compound	symmetry	system	functional	remark	result	expt.
ordered Ge0.75Sn0.25	#156	-	GFN1-xTB (tight binding)	without LO-TO splitting	highest phonon wavenumber at q = 0 (without LO–TO splitting) 240 1/cm	-
Zn3SO2	Cmc21	-	r2SCAN	-	atomic volume 14.0 Å^3/atom	-
Pt3GeO4	#8	-	rev-vdW-DF2	-	crystal density 11.17 g/cm3; mean nearest-neighbour (NN) spacing 1.984 angstrom; lattice parameter a 5.758 angstrom; unit-cell edge length b 5.156 angstrom; c 7.680 angstrom; β (conventional cell) 109.8 deg	-
K3As5O9	P31m	-	HSE06@PBE	-	computed bandgap 4.13 eV	-
La2NiZnSb4	#115	-0.8% isotropic strain within the (110) plane	revTPSS	-	average DOS within approximately ±0.2 eV of the Fermi level 0.313 states/eV per atom	-
SnHgSeTe	-	2D form	WC	doubtful: the gap is so narrow that the bands may be crossed or inverted	computed bandgap 0.09 eV	-
InScO3	#12	constrained to the InGaO3 lattice	PBEsol	-	computed bandgap 3.29 eV	-
SnCu3O4	P2/m	at 1.5 GPa	PBEsol	-	net spin moment 0.12 Bohr magnetons per atom	-
phoenicochroite (CrPb2O5)	-	+1.6% [100] uniaxial strain	PBEsol	-	lowest optical-branch frequency at the BZ center (negative for an imaginary mode) 34.56 1/cm; ⟨ε_∞⟩ 5.402; polarization-averaged long-wavelength refractive index 2.324	unstrained CrPb2O5 (phoenicochroite, C2/m): refractive index = 2.38 (at 589 nm, least principal value)
In2PI	R3m	at 0.5 GPa	PBE+D3(BJ)	-	lattice parameter a 4.178 angstrom; c 25.98 angstrom; crystal density 4.915 g/cm3; mean nearest-neighbour (NN) spacing 2.769 angstrom; shortest I–neighbor distance in the first coordination shell 3.070 angstrom; largest I–ligand distance in the first coordination shell 3.070 angstrom	-
MgZnO2	R-3m	+2% uniaxial strain along [0001], other dimensions held	PBEsol	without LO-TO splitting	highest phonon wavenumber at q = 0 (without LO–TO splitting) 602 1/cm	-
TaMo3S8	#44	+0.5% [001] uniaxial strain	PBE+D3(BJ)	-	largest S–ligand distance in the first coordination shell 2.445 angstrom; average Poisson strain -0.088 %	-
Cd2ZnSe3	#156	+1.5% biaxial strain in (11-20), no Poisson relaxation	Stillinger-Weber (force field)	-	energy difference ΔE with respect to the unstrained lattice 4.793 meV/atom; mean in-plane normal stress in the tension-positive convention 1.933 GPa	-
CaCd2P2	P-3m1	-2% biaxial strain in the (0001) plane	PBEsol	-	ε_zz (z normal to the (0001) plane) 1.452 %	-
MgGaCH	#123	-	SevenNet-l3i5 (machine-learned potential)	-	atomic volume 10.6 Å^3/atom	-
zinc-blende GaSb	F-43m	-	PET-MAD-S 1.6 (machine-learned potential)	-	G_VRH 28.73 GPa; Young's modulus E in the Hill approximation 72.00 GPa; C11 74.47 GPa; C12 35.66 GPa; C44 37.37 GPa; Poisson's ratio ν_H in the Hill approximation 0.253	shear modulus = 34.2 GPa (isotropic average of measured elastic constants), Young's modulus = 88 GPa (zincblende, isotropic polycrystal average), C11 = 88.4 GPa (cubic, single crystal), C12 = 40.23 GPa (cubic), C44 = 43.2 GPa (300 K), Poisson's ratio = 0.248 (isotropic average of measured elastic constants)